First-principles data

Formula  Space group  System  Theory  Remark  Result  observed
intermetallic Ta2Pd  I4/mcm, #140  -  HSE06 hybrid DFT  -  computed band gap 0.00 eV  -
Lu2SbAs  R-3m  -  HSE06 hybrid DFT  -  computed band gap 0.00 eV  -
NbS2H  R3m, #160  -  r2SCAN+D3(BJ)  -  formation energy -1.05 eV/atom  -
VRuNiPt  Pmmm  -  rSCAN  -  density of states within about 0.4 eV of the Fermi level 0.934 states/eV per atom  -
AgGa3P2Se2  P-4m2, #115  -  PBEsol+D3(BJ)  doubtful: it includes the strain energy of another functional's geometry  formation energy -0.31 eV/atom  -
rutile-type copper(II) fluoride  P42/mnm, #136  -  DFT (PBEsol)  doubtful: it relaxed to a cell whose proportions differ from the given one's by over 8%  computed band gap 0.00 eV  -
La2Rh4Si4ON  P4/nmm, #129  superlattice with 2/2 periodicity  r2SCAN meta-GGA  -  volume 15.9 Å³/atom  -
intermetallic ZrRh  Cmmm, #65  -  BEEF-vdW  -  volume 18.0 Å³/atom  ZrRh (Pm-3m): volume = 17.89 Å³/atom (diffraction)